| crystal | space group | case | method | volume [Å^3/atom] | lab value |
|---|---|---|---|---|---|
| ZB AsIn | - | -1% [001] uniaxial strain | PET-OMAD-S (machine-learned potential) | 28.2 | unstrained AsIn (F-43m): volume 27.79 Å³/atom (diffraction) |
| ordered Ge0.75Si0.25O2 | No. 10 | - | rigid-ion Morse (force field) | 9.1 | - |
| Al2LuO6Y | No. 123 | - | DFT (PBE) | 10.2 | - |
| C3Si2Sn | No. 156 | -1% equibiaxial strain in (0001) | DFT (PBE) | 12.5 | - |
| CuGaLa4O8 | No. 12 | - | DFT (PBEsol) | 13.8 | - |
| Ge2Pd2Sr | No. 139 | - | DFT (PBE) | 20.5 | - |
| Si5C3 | P-43m | - | r2SCAN meta-GGA | 12.5 | - |
| TaV5CN5 | P3m1 | - | r2SCAN meta-GGA | 9.0 | - |
| epsilon-NTa | No. 189 | -1.5% equibiaxial strain in (0001) | AM05 | 10.9 | unstrained NTa (P-62m): volume 11.34 Å³/atom (diffraction) |
| BaNb2O6Pb | No. 123 | - | DFT (PBEsol) | 13.3 | - |
| SSeZr | No. 5 | - | r2SCAN meta-GGA | 25.2 | - |
| O7SSi2Sn2 | No. 8 | - | SCAN | 12.8 | - |
| NaRuO2 | R-3m | -1.5% uniaxial strain along [0001] | DFT (PBE) | 11.0 | unstrained NaRuO2 (R-3m): volume 10.84 Å³/atom (diffraction) |
| KGdCr2O6 | P4/mmm | - | DFT (PBE) | 11.1 | - |
| ZnAl2S4 | Fd-3m | -0.8% uniaxial strain along [110] | PET-OMat-S (machine-learned potential) | 18.2 | unstrained ZnAl2S4 (Fd-3m): volume 17.88 Å³/atom (diffraction) |
| CdCl2-type Cl2Ni | No. 166 | - | DFT-LDA | 18.1 | volume 20.31 Å³/atom (diffraction) |